First-principles data

* kesterite-type copper zinc tin sulphide: OFR2 lattice constant a 5.387 Å, lattice constant c 10.778 Å; vs observed: a = 5.434 Å (tetragonal)
* defect chalcopyrite mercury gallium sulfide, at the r²SCAN equilibrium geometry: DFT-HSE06 calculated least direct gap 2.66 eV; vs observed: smallest direct gap 2.84 eV (thiogallate, 300 K, optical)
* rock-salt sodium fluoride: vdW-DF2 isotropic shear modulus 32.9 GPa, isotropic Young's modulus 80.9 GPa, isotropic Poisson's ratio 0.231, elastic constant C11 106 GPa, elastic constant C12 22.1 GPa, elastic constant C13 22.1 GPa; vs observed: shear modulus 31 GPa (cubic, polycrystal, 293 K), Young's modulus 76 GPa, Poisson's ratio 0.24 (cubic, 293 K, polycrystal average from single-crystal data), C11 94.5 GPa, C12 24.2 GPa (single crystal)
* RTP (RbTiO(PO$_{4}$)) (Pna2$_{1}$): vdW-DF3-opt2 formation energy -2.77 eV/atom
* rock-salt europium monotelluride: PET-OMat, harmonic, on a structure that the potential relaxed and DFT didn't (remark: without LO-TO splitting) highest zone-center phonon frequency 106 cm-1; vs observed: EuTe (Fm-3m): highest zone-centre phonon 110 cm⁻¹ (at 5 K, by far-infrared transmission, on a film)
* Ga4SnSe7 (Pc): optB86b-vdW volume 26.7 Å³/atom; vs observed: volume 26.25 Å³/atom (293 K, diffraction)
* trizinc diarsenide (Zn$_{3}$As$_{2}$) (P4$_{2}$/nmc), at the r²SCAN equilibrium geometry: mBJ calculated band gap 0.74 eV; vs observed: Zn3As2 (α): band gap 0.93 eV (298 K)
* wurtzite ZnO (P63mc): BLYP (remark: of the electrons alone, at long wavelengths) refractive index 2.25, birefringence 0.0151; vs observed: refractive index 2.029 (at 589 nm), size of the birefringence 0.016 (hexagonal, at 589 nm)
* Sn$_{2}$Hg$_{3}$K$_{2}$S$_{8}$ (Aea2): optB88-vdW volume 27.8 Å³/atom; vs observed: volume 27.20 Å³/atom (293 K, diffraction)
* δ-molybdenum mononitride (P6$_{3}$mc): DFT-PBE formation energy -0.40 eV/atom; vs observed: MoN (phase not stated): formation enthalpy -70 kJ/mol, or -0.363 eV/atom
* zinc-blende AlAs (F-43m): vdW-DF-cx lattice constant a 5.684 Å; vs observed: a = 5.62 Å (zincblende, 298 K)
* V2GeC (P63/mmc): PET-OMAD, Reuss's bound at 300 K, on a structure that the potential relaxed and DFT didn't bulk modulus 166 GPa; vs observed: bulk modulus 165 GPa (MAX phase)
* Ti$_{4}$Sm$_{2}$BaO$_{12}$ (Pm): r2SCAN+D3 lattice constant a 12.154 Å, lattice constant b 7.599 Å, lattice constant c 22.363 Å, cell angle β 90.37 degrees
* elemental silicon (Si), at the r²SCAN equilibrium geometry: DD-RSH-CAM calculated least direct gap 3.25 eV; vs observed: smallest direct gap 3.4 eV (diamond, approximate)
* PbVO$_{5}$SeF (Pbca): HSEsol calculated band gap 4.11 eV; vs observed: PbVO5SeF (orthorhombic): band gap 2.69 eV
* strontium bismuth niobium oxide (SrBi$_{2}$Nb$_{2}$O$_{9}$) (Cmc2$_{1}$): r2SCAN+rVV10, corrected for spin-orbit coupling formation energy -2.49 eV/atom